[PBE] ZrPtSiGe [Pmn21]: formation energy = -0.62 eV/atom
[HSE03] orthorhombic Mn3AgN [No. 21]: largest spin moment on one atom = 3.349 μB; vs measured: Mn3AgN (Pm-3m): ordered moment = 3.1 μB (powder, for Mn, 4.2 K, neutron diffraction)
[r²SCAN] Zr5C2N3 [C2/m], (100) surface, 3.6 Å film (remark: doubtful: it includes the strain energy of another functional's geometry): surface energy = 1.99 J/m2
[PBEsol+D3] akimotoite (magnesium metasilicate), (0001) surface, 9.1 Å thick film: computed smallest direct gap = 4.272 eV; vs measured: bulk MgSiO3 (enstatite, Pbca): band gap = 8.8 eV (300 K, normal-incidence specular reflectance)
[PBE+D3(BJ)] zinc-blende aluminum arsenide [No. 216], (110) surface, 10.0 Å thick film: electron affinity = 4.53 eV; vs measured: AlAs (zincblende, F-43m): electron affinity = 3.5 eV (298 K)
[HSE06] rhombohedral KYS2 [No. 166], (11-20) surface, 4.1 Å thick film: computed smallest direct gap = 4.014 eV
[PBEsol] orthorhombic InGaAlP3 [No. 44]: lattice constant a = 3.948 Å, lattice constant b = 3.956 Å, lattice constant c = 16.81 Å, density = 3.851 g/cm³, mean distance to the nearest neighbour = 2.398 Å, shortest distance between two atoms = 2.372 Å
[HSEsol] trigonal ordered Sn0.75Ge0.25Se2 [No. 164], freestanding sheet, 1-layer-thick film: computed smallest direct gap = 1.115 eV
[PBEsol] tetragonal Li2CaSiO4 (lithium calcium silicate) [No. 121], (100) surface, 7.5 Å thick film: computed band gap = 3.73 eV
[LDA] body-centered cubic molybdenum, (110) surface, 19.8 Å thick film: surface energy = 3.36 J/m2; vs measured: Mo (Im-3m): mean surface energy = 1.96 J/m² (solid-vapor, at the melting point)
[rSCAN] In4PAs2Sb [R3m], neutral P vacancy, 32-atom cell, from the pure elements (remark: doubtful: it includes the strain energy of another functional's geometry): formation energy = 2.43 eV
[PBE] Hf2ZrCN2 [I4/mmm], (001) surface, 13.9 Å film: work function = 2.52 eV
[SevenNet-l3i5 (machine-learned potential)] tetragonal ordered GaP0.5Sb0.25As0.25 [No. 82]: formation energy = -0.32 eV/atom
[PET-OMAD-S (machine-learned potential)] karrooite (magnesium dititanate): volume = 11.3 Å³/atom; vs measured: volume = 11.37 Å³/atom (diffraction)
[PET-OMat-S (machine-learned potential)] Ti7C2N5 [C2/m], (100) surface, 9.4 Å film: surface energy = 1.88 J/m2
[PBEsol] rhombohedral ordered Mg0.5Cd0.5SnO3 [No. 146], Tl-on-Cd substitution, 1 out of 4: lattice constant a = 5.421 Å, lattice constant c = 14.47 Å, mean distance from the doped site to its 6 nearest neighbours = 2.394 Å, change in volume per atom = 1.211 %